Comparing methods with experiment: volume

### Na2SrP4O12 (P4/nbm)
| source | value | notes |
|---|---|---|
| DFT-r2SCAN | 12.74 Å³/atom | calculated |
| expt. | 12.74 Å³/atom | diffraction |

### LiMgPtSn (F-43m)
| source | value | notes |
|---|---|---|
| WC | 16.63 Å³/atom | calculated |
| DFT-r2SCAN | 16.68 Å³/atom | calculated |
| HISS | 16.5 Å³/atom | calculated |
| DFT-HSE06 | 16.63 Å³/atom | calculated |
| revTPSS | 16.5 Å³/atom | calculated |
| DFT-PBEsol | 16.5 Å³/atom | calculated |
| DFT (LDA) | 16 Å³/atom | calculated |
| DFT-PBE | 17.14 Å³/atom | calculated |
| expt. | 16.36 Å³/atom | diffraction |

### C10H3Cl6NO (P21)
| source | value | notes |
|---|---|---|
| r²SCAN+rVV10 | 15.42 Å³/atom | calculated |
| expt. | 15.84 Å³/atom | 193 K, diffraction |

### AlP3O9 (P21/c)
| source | value | notes |
|---|---|---|
| r²SCAN+rVV10 | 15.77 Å³/atom | calculated |
| expt. | 13.98 Å³/atom | 296 K, diffraction |

### LuCd3 (Cmcm)
| source | value | notes |
|---|---|---|
| DFT-r2SCAN | 22.44 Å³/atom | calculated |
| expt. | 22.39 Å³/atom | diffraction |

### Li7O2Br3 (I4/mmm)
| source | value | notes |
|---|---|---|
| DFT-PBE | 16.9 Å³/atom | calculated |
| expt. | 14.66 Å³/atom | diffraction |

### C6H4Cl3CsN2O3 (P21/m)
| source | value | notes |
|---|---|---|
| r²SCAN+rVV10 | 13.82 Å³/atom | calculated |
| expt. | 14.36 Å³/atom | 200 K, diffraction |

### Nb2Se (C2/m)
| source | value | notes |
|---|---|---|
| DFT-PBEsol | 18.16 Å³/atom | calculated |
| MACE-MPA-0 (machine-learned potential) | 18.78 Å³/atom | calculated |
| DFT-r2SCAN | 18.77 Å³/atom | calculated |
| GFN1-xTB (tight binding) | 18.34 Å³/atom | calculated |
| r²SCAN+rVV10 | 18.56 Å³/atom | calculated |
| expt. | 18.51 Å³/atom | diffraction |

### Co3Al2Si3O12 (Ia-3d)
| source | value | notes |
|---|---|---|
| r²SCANh | 9.29 Å³/atom | calculated |
| DFT (LDA) | 8.99 Å³/atom | calculated |
| DFT-PBEsol | 9.3 Å³/atom | calculated |
| RPBE | 9.94 Å³/atom | calculated |
| DFT-HSE06 | 9.38 Å³/atom | calculated |
| DFT-PBE | 9.64 Å³/atom | calculated |
| PBE0 | 9.38 Å³/atom | calculated |
| DFT-r2SCAN | 9.35 Å³/atom | calculated |
| expt. | 9.40 Å³/atom | diffraction |
| expt. | 9.41 Å³/atom | diffraction |

### La3NbO7 (Cmcm)
| source | value | notes |
|---|---|---|
| DFT-PBEsol | 14.6 Å³/atom | calculated |
| SevenNet-0+D3(BJ) (machine-learned potential) | 14.9 Å³/atom | calculated |
| DFT-r2SCAN | 14.94 Å³/atom | calculated |
| MACE-MPA-0 (machine-learned potential) | 15.23 Å³/atom | calculated |
| PET-OMat-S (machine-learned potential) | 15.27 Å³/atom | calculated |
| DFT-HSE06 | 14.9 Å³/atom | calculated |
| DFT (LDA) | 14.22 Å³/atom | calculated |
| DFT-PBE | 15.18 Å³/atom | calculated |
| expt. | 15.01 Å³/atom | diffraction |

### CsSm2Ag3Te5 (Cmcm)
| source | value | notes |
|---|---|---|
| r²SCAN+rVV10 | 31.41 Å³/atom | calculated |
| expt. | 31.54 Å³/atom | 293 K, diffraction |

### C18H20N2S2 (P-1)
| source | value | notes |
|---|---|---|
| r²SCAN+rVV10 | 9.22 Å³/atom | calculated |
| expt. | 10.04 Å³/atom | 298 K, diffraction |